DFT results

We ran r2SCAN+D3(BJ) on trigonal ZnPbBe2Te4 (space group P3m1) and found that its calculated smallest direct gap is 1.242 eV. When CoSn2 (space group I4/mcm) (-3% uniaxial strain along [110]) is calculated with SG4, the density of states within about 0.2 eV of the Fermi level is 0.497 states/eV per atom, the energy relative to the unstrained cell is 10.57 meV/atom and the uniaxial stress, positive in tension is -6.194 GPa. We ran DFT (r2SCAN) on rhombohedral Bi2Al5AsSb2 (space group R3m) and found that its volume is 29.1 Å³/atom. When Ti2MoAl3 (space group P2/m) is calculated with N12, the volume is 15.5 Å³/atom. We ran DFT (r2SCAN) on tetragonal Cu2HfLa (space group P4/mmm) and found that its density of states within about 0.2 eV of the Fermi level is 0.934 states/eV per atom, its mean Fermi velocity is 3.750 10⁵ m/s, its Drude plasma energy (mean over directions) is 5.040 eV, its Drude plasma energy (in the basal plane) is 5.204 eV, its Drude plasma energy (along c) is 4.694 eV and its resistivity times mean free path, ρλ (mean over directions) is 10.11 10⁻¹⁶ Ω m². We ran DFT (r2SCAN) on cubic TaAu3Se4 (space group P-43m) (remark: doubtful: two programs disagree under PBEsol) and found that its mean electron mass is 0.19 m_e. We ran DFT (LDA) on monoclinic Cd2ZnMgTe4 (space group Cm) (+3% biaxial strain in the (010) plane) and found that its energy relative to the unstrained cell is 13.41 meV/atom and its mean in-plane stress, positive in tension is 2.320 GPa. We ran HISS on orthorhombic HfS2 (space group Pnma) (remark: without LO-TO splitting) and found that its top optical phonon is 380 cm-1. As measured, HfS2 (P-3m1) has a highest zone-centre phonon of 336 cm⁻¹ (single crystal, Raman scattering).